Simulation summary

1. Cs5HBr3F in Cm: r2SCAN meta-GGA volume 41 Å³/atom
2. trigonal Ca3S2Se in P-3m1, no. 164, -3.6% biaxial strain parallel to (10-10): r2SCAN meta-GGA volume 23 Å³/atom
3. Mg4SeTe3 in Cmmm: PET-OMAD-S (machine-learned potential) volume 24 Å³/atom
4. hexagonal La2CdCuSi2 in P-6m2, no. 187: WC volume 23 Å³/atom
5. tetragonal Mo2Ag2Cu in I4mm, no. 107, pressure: 4 GPa: r2SCAN meta-GGA volume 15 Å³/atom
6. cubic LiCu2Ge in Fm-3m, no. 225: AM05 volume 12 Å³/atom [expt.: volume 12.78 Å³/atom (diffraction)]
7. monoclinic In2Ga3AlNP5 in Cm, no. 8: r2SCAN0 volume 20 Å³/atom
8. hexagonal BiTeF in P63mc, no. 186: r2SCAN meta-GGA volume 28 Å³/atom
9. monoclinic BiSbSe2Te in Cm, no. 8: r2SCAN+D3(BJ) volume 30 Å³/atom
10. trigonal Pb3Sn3S2Se4 in P-3m1, no. 164, uniaxially strained by +2.25% along [1-100]: SG4 volume 26 Å³/atom
11. face-centered cubic Zn: GGA-PBEsol volume 14 Å³/atom [expt.: Zn (P63/mmc): volume 15.21 Å³/atom (diffraction)]
12. cubic NbMo3 in Fm-3m, no. 225: HSE06 hybrid DFT volume 16 Å³/atom
13. tetragonal Cd5S3Se2 in I-4m2, no. 119: r2SCAN meta-GGA volume 27 Å³/atom
14. tetragonal Pb2TiNbO6 in P4/mmm, no. 123: PBEsol+U volume 13 Å³/atom
15. orthorhombic HfSi2C3 in Pmm2, no. 25: GGA-PBEsol volume 12 Å³/atom
16. tetragonal BaLaCuO4 in I4mm, no. 107: GGA-PBEsol volume 14 Å³/atom
17. orthorhombic Mg2SiO4 in Cmc21, no. 36: rigid-ion Morse (force field) volume 9 Å³/atom [expt.: Mg2SiO4 (Pnma): volume 10.37 Å³/atom (diffraction)]
18. tetragonal PtCuAl6 in P4/mmm, no. 123: GGA-PBEsol volume 15 Å³/atom
19. trigonal Pt2CuAl3 in P-3m1, no. 164: DFT-LDA volume 14 Å³/atom
20. MgSiO3 post-perovskite in Cmcm, no. 63: PET-OMAD-S (machine-learned potential) volume 8 Å³/atom [expt.: MgSiO3 (Pbca): volume 10.42 Å³/atom (diffraction)]
21. cubic GeC7 in P-43m, no. 215: PET-OMat-S (machine-learned potential) volume 7 Å³/atom
22. cubic Li2PdAl in F-43m, no. 216: optPBE-vdW volume 14 Å³/atom [expt.: volume 13.72 Å³/atom (diffraction)]
23. hexagonal TaAl in P63/mmc, no. 194: MS-B86bl volume 17 Å³/atom
24. tetragonal CdZn3Te4 in P-4m2, no. 115, -1.6% biaxial strain parallel to (001): PBEsol+U volume 29 Å³/atom